r2SCAN predicts that TiVSi (R3m) (at 3 GPa) has a mean atomic volume of 15 Å³/atom.

PBE predicts that SnSiN2O (Cc) has a formation energy from the elements of -0.9 eV atom⁻¹.

PBE gives NbTa2N3 (P-62m) a DOS near E_F (about ±0.2 eV) of 0.126 states/eV per atom.

PBEsol gives NiTa2 (Fm-3m) (-1.6% uniaxial strain along [001]) a mean atomic volume of 17 Å³/atom. In the lab, unstrained NiTa2 (I4/mcm) shows a volume of 15.55 Å³/atom (diffraction).

r2SCAN gives InPS4 (I-4) (ε_biax = -1.5% in the (100) plane) a strain energy per atom of 1.751 meV per atom and a mean biaxial stress (tension positive) of -0.757 GPa.

PBE predicts that ScAlN2 (P3m1) (-3% biaxial strain in the (0001) plane) has a strain perpendicular to the (0001) plane of 3.223 %.

PBE+D3(BJ) predicts that Ga3AlP4 (P-43m) (under biaxial strain of +3% in the (001) plane, other dimensions fixed) has a strain energy per atom of 20.82 meV per atom and a mean biaxial stress (tension positive) of 5.143 GPa.

AM05 gives AsNbSe4 (Cmmm) a DOS at E_F of 0.256 states/eV per atom.